| Formula | Space group | Case | Method | Remark | Result | measured |
|---|---|---|---|---|---|---|
| Al3P2As | P-3m1, trigonal | +2% biaxial strain in the (0001) plane | MACE-MPA-0 (machine-learned potential) | - | energy relative to the unstrained cell 6.497 meV/atom; mean in-plane stress, positive in tension 3.044 GPa | - |
| Ga2PAs | Pmn21 | - | DFT (PBEsol) | - | volume 21 Å³/atom | - |
| MnBi2Te4 | - | sheet, -0.8% biaxial strain in its plane | DFT (PBEsol) | - | largest spin moment on one atom 4.038 μB; energy relative to the unstrained cell 1.086 meV/atom; mean in-plane stress, positive in tension -0.802 N/m | - |
| KLaHf2O6 | P4/mmm, tetragonal | - | DFT (PBEsol) | - | mean electron effective mass 0.56 m_e | - |
| Ag2In2SSe3 | C2 | -2.25% uniaxial strain along [100] | DFT (LDA) | - | longest distance from S to its first shell of neighbours 2.477 Å; mean transverse strain 0.887 % | - |
| ordered W0.75Mo0.25S2 | Pmm2, orthorhombic | -1.2% biaxial strain in the (010) plane | HSE06@PBE | - | computed smallest direct gap 1.860 eV | W0.75Mo0.25S2 (alloy, P63/mmc): band gap 2.27 eV (1 layer, 300 K, scanning tunnelling spectroscopy) |
| MnCuPd2 | Pmmm, orthorhombic | - | PET-OMat-S (machine-learned potential) | not the ground state | bulk modulus 139 GPa | - |
| InAl3O6 | Cm | +1% biaxial strain in the (001) plane | HSE06@PBE | - | computed smallest direct gap 4.912 eV | - |
| SnCdSSe | - | nanosheet, -0.8% biaxial strain in its plane | PET-OMat-S (machine-learned potential) | - | energy relative to the unstrained cell 0.441 meV/atom; mean in-plane stress, positive in tension -0.185 N/m | - |
| BiPb2TaO6 | Fm-3m, cubic | - | DFT (LDA) | without LO-TO splitting | highest zone-center phonon frequency 863 cm-1 | - |
| AlB2N3 | P63/mmc, hexagonal | - | rev-vdW-DF2 | - | lattice constant a 2.503 Å; lattice constant c 25.27 Å; density 2.195 g/cm³; mean distance to the nearest neighbour 1.798 Å | - |
| Sm2CoPtO6 | P21/c, monoclinic | - | PBE+U | - | volume 12 Å³/atom | - |
| GeSi5 | P3m1, trigonal | - | PET-OMAD-S (machine-learned potential) | - | volume 20 Å³/atom | - |
| Cd2SnO4 | Pbam | - | DFT (PBE) | - | lattice constant a 5.645 Å; lattice constant b 10.11 Å; lattice constant c 3.241 Å; density 7.317 g/cm³; mean distance to the nearest neighbour 2.157 Å | a = 5.546, b = 9.888, c = 3.193 Å (diffraction, on the paper's own axes) |
| Ag4CuNiSn2 | Pm | -2.4% biaxial strain in the (010) plane | PET-OMat-S (machine-learned potential) | - | energy relative to the unstrained cell 5.610 meV/atom; mean in-plane stress, positive in tension -2.224 GPa | - |
| ordered Zr0.5Ti0.5N | R-3m, rhombohedral | -1.2% uniaxial strain along [11-20] | DFT (PBE) | - | lattice constant a 3.136 Å; lattice constant c 15.36 Å; density 6.410 g/cm³; mean distance to the nearest neighbour 2.184 Å; shortest distance from N to its first shell of neighbours 2.158 Å; longest distance from N to its first shell of neighbours 2.267 Å | - |